First-principles data

Task: estimate the PBEsol result for In<sub>4</sub>Ga<sub>2</sub>P<sub>3</sub>Sb<sub>2</sub>As (Cm, No. 8).
Answer: theoretical band gap E<sub>g</sub> 0.0 eV

Q: What does PET-MAD-S 1.6 (machine-learned potential) give for a rock-salt BaTe(110) slab (4.9 Å film)?
A: The E<sub>surf</sub> is 0.5 J m-2.

Task: estimate the PET-OMat-S (machine-learned potential) result for L12 Cu<sub>3</sub>Pd.
Answer: atomic volume 13 Å3/atom
When Cu3Pd (Pm-3m) is measured, the volume is 12.56 Å³/atom (diffraction).

Task: estimate the r2SCAN+SOC result for W substituting for V in VMoB4 (Pmmm) (1 in 4).
Answer: energy of substitution 2.1 eV

Task: estimate the PBEsol result for ordered Co<sub>2</sub>As<sub>0.75</sub>P<sub>0.25</sub> (Pm, No. 6).
Answer: P–neighbour distance averaged over the 9 closest atoms 2.297 Å and As–neighbour distance averaged over the 9 closest atoms 2.380 Å

Q: What does r2SCAN+rVV10 give for a TiSi2-type TiGe<sub>2</sub>(010) slab (4.3 Å film)?
A: The average DOS within approximately ±0.2 eV of the Fermi level is 0.607 states/eV per atom.

Task: estimate the AM05 result for N substituting for O (2-fold site) in TiO2 (Pnma) (12.5% N).
Answer: total magnetization of the cell 1 Bohr magnetons and highest spin magnetic moment among all atomic sites 0.702 Bohr magnetons

Q: What does PW91 give for a FeB-type HfSi(001) slab (10.4 Å film)?
A: The vacuum work function is 4.1 eV.

Task: estimate the r²SCAN result for the point defect Cl<sub>O</sub> in a sheet of VOBr (12.5% Cl) (remark: doubtful).
Answer: vacuum work function 5.4 eV

Task: estimate the BLYP result for the point defect O<sub>i</sub><sup>0</sup> in Sc<sub>2</sub>InAlO<sub>6</sub> (R3, No. 146) (40-atom cell, from the pure elements) (remark: doubtful: it includes the strain energy of another functional's geometry).
Answer: ΔE<sub>f</sub> 2.3 eV

Q: What does AM05 give for the (100) surface of FeCoPd (I4mm) (4.2 Å film)?
A: The average DOS within approximately ±0.2 eV of the Fermi level is 1.003 states/eV per atom, the electron spin polarization in an energy window around E<sub>F</sub> is -62.17 % and the highest spin magnetic moment among all atomic sites is 3.157 Bohr magnetons.

Task: estimate the PET-OMat-S (machine-learned potential) result for an ordered Sn<sub>0.5</sub>Ge<sub>0.5</sub>Te(010) slab (Cm, No. 8) (8.6 Å film).
Answer: E<sub>surf</sub> 0.2 J m-2

Task: estimate the PBEsol result for wolframite-type MgWO<sub>4</sub> (P2/c, No. 13) (remark: doubtful: it includes the strain energy of another functional's geometry).
Answer: formation energy from the elements -2.5 eV/atom
As measured, MgWO4 (P2/c) has a formation enthalpy of -1516 kJ/mol (298 K).

Task: estimate the LDA result for an alpha-AgAlO<sub>2</sub>(11-20) slab (4.3 Å film) (remark: doubtful: it includes the strain energy of another functional's geometry).
Answer: E<sub>surf</sub> 1.7 J m-2

Task: estimate the PBE+D3(BJ) result for the point defect Vac<sub>Te</sub><sup>0</sup> in ordered GaTe<sub>0.5</sub>Se<sub>0.5</sub> (P-3m1, No. 164) (32-atom cell).
Answer: theoretical HOMO-LUMO gap 0.000 eV

Task: estimate the r²SCAN result for a TiW<sub>2</sub>(010) slab (Cmmm, No. 65) (13.5 Å film).
Answer: vacuum work function 4.6 eV